DFT results

1. tetragonal Ba2ZrPbO6 (P4/mmm): DFT-PBE (remark: doubtful) hole mass (harmonic mean over directions) 1.571 m_e
2. tetragonal Ba2CuTeSe6 (I4/m): DFT (LDA) density of states within about 0.2 eV of the Fermi level 0.247 states/eV per atom
3. cubic In3Au (Fm-3m): DFT-PBE (remark: doubtful) mean Fermi velocity 11.27 10⁵ m/s
4. monoclinic YScAlN3 (C2/m): PET-OMAD-S (machine-learned potential) formation energy -1.6 eV/atom
5. rhombohedral MgScAlO4 (R3m), under 8 GPa: DFT-PBEsol change in volume -4.112 %
6. wurtzite AlP (P63mc), -3.6% biaxial strain in the (11-20) plane: MACE-MPA-0+D3(BJ) (machine-learned potential) volume 19 Å³/atom
7. ZrSnGe4Si2O16 (Cm), -0.8% uniaxial strain along [001]: DFT-PBEsol volume 10 Å³/atom
8. Sc2GaN3 (Immm): DFT-PBEsol (remark: without LO-TO splitting) highest zone-center phonon frequency 595 cm-1
9. tetragonal WFeCo3Cu3 (P-4m2): MACE-MPA-0 (machine-learned potential) volume 12 Å³/atom
10. rhombohedral Y2Sc2GaN5 (R3m): DFT (LDA) (remark: doubtful: it includes the strain energy of another functional's geometry) formation energy -1.8 eV/atom
11. ScGe2SbS5, 2D sheet: DFT (LDA) calculated smallest direct gap 0.859 eV
12. TiGe (F-43m): SevenNet-0 (machine-learned potential) volume 25 Å³/atom
13. tetragonal niobium arsenide (I4_1md), keeping the NbP lattice: DFT-PBE bulk modulus 249 GPa; vs measured: NbAs (tetragonal, I41md): bulk modulus = 180 GPa (high-pressure XRD)
14. spinel magnesium chromite: DFT-PBEsol (remark: not the ground state) bulk modulus 186 GPa; vs measured: bulk modulus = 182.5 GPa (normal spinel, literature compression study)
15. monoclinic Fe2CoNiB4 (Pm): vdW-DF net magnetic moment 0.2 μB/atom
16. monoclinic BiSb3Se2Te4 (Cm), (001) plane strained biaxially by +1.6%, remaining dimensions unchanged: MACE-MPA-0 (machine-learned potential) energy relative to the unstrained cell 2.019 meV/atom, mean in-plane stress, positive in tension 0.571 GPa
17. ScSb3Se2Te4 (R3m): DFT (LDA) (remark: doubtful: the gap is so narrow that the bands may be inverted) mean electron effective mass 0.34 m_e
18. orthorhombic SnSi3C4 (Amm2): DFT-r2SCAN formation energy 0.0 eV/atom
19. orthorhombic Al4PAs2Sb (Pmm2): DFT-r2SCAN bulk modulus 73 GPa
20. tetragonal Fe6Ga2C (P4/mmm): DFT-PBEsol net magnetic moment 1.1 μB/atom
21. TiSnS2Se2 (P3m1): PBE+D3(BJ) lattice constant a 3.604 Å, lattice constant c 11.71 Å, density 4.897 g/cm³, mean distance to the nearest neighbour 2.545 Å
22. InBSb2 (P3m1): revPBE (remark: without LO-TO splitting) highest zone-center phonon frequency 491 cm-1
23. tetragonal CrSO6 (P4mm): LDA+U density of states within about 0.2 eV of the Fermi level 0.187 states/eV per atom
24. trigonal VHfSSe3 (P3m1), under uniaxial strain of +2% in the [11-20] direction: PBE+D3(BJ) density of states within about 0.2 eV of the Fermi level 0.313 states/eV per atom, spin polarisation near the Fermi level 68.16 %, largest spin moment on one atom 1.203 μB, energy relative to the unstrained cell 2.574 meV/atom, uniaxial stress, positive in tension 1.932 GPa
25. trigonal CaMg2As2 (P-3m1): PET-OMat-S (machine-learned potential) bulk modulus 49 GPa
26. trigonal In6PAs3Sb2 (P3m1), -2.4% equibiaxial strain in (0001): DFT-PBE (remark: doubtful) energy relative to the unstrained cell 6.994 meV/atom
27. GeBiSbTe4, 2D sheet, both in-plane lattice constants changed by -2%: r2SCAN+rVV10 calculated smallest direct gap 0.760 eV
28. rhombohedral Mg2Cd2Zn3O7 (R3m): SevenNet-0 (machine-learned potential) shear modulus (Hill average) 30.98 GPa, Young's modulus (Hill average) 84.97 GPa, elastic constant C11 158.9 GPa, elastic constant C12 80.31 GPa, elastic constant C13 78.33 GPa, elastic constant C33 206.9 GPa
29. tetragonal IrMn (P4/mmm), (001) plane strained biaxially by +2.4%, remaining dimensions unchanged: DFT (LDA) density of states within about 0.4 eV of the Fermi level 1.036 states/eV per atom, largest spin moment on one atom 1.777 μB, energy relative to the unstrained cell 28.23 meV/atom, mean in-plane stress, positive in tension 14.48 GPa
30. CuO (P42/mmc): DFT (LDA) density of states within about 0.2 eV of the Fermi level 0.549 states/eV per atom, mean Fermi velocity 3.034 10⁵ m/s, shear modulus (Hill average) 18.37 GPa, Young's modulus (Hill average) 53.38 GPa, elastic constant C11 251.7 GPa, elastic constant C12 101.2 GPa; vs measured: CuO (C2/c): shear modulus = 47 GPa (polycrystal, measured elastic data extrapolated to full density), Young's modulus = 125 GPa (polycrystal, measured elastic data extrapolated to full density)
31. Sc2InGaSe6 (R3), +3% biaxial strain in the (0001) plane: DFT-r2SCAN lattice constant a 6.971 Å, lattice constant c 17.79 Å, density 4.978 g/cm³, mean distance to the nearest neighbour 2.647 Å, shortest distance from In to its first shell of neighbours 2.695 Å, longest distance from In to its first shell of neighbours 2.948 Å
32. orthorhombic aluminum tantalate (Pbcn), (100) plane strained biaxially by -3%, remaining dimensions unchanged: DFT-PBE mean electron effective mass 0.88 m_e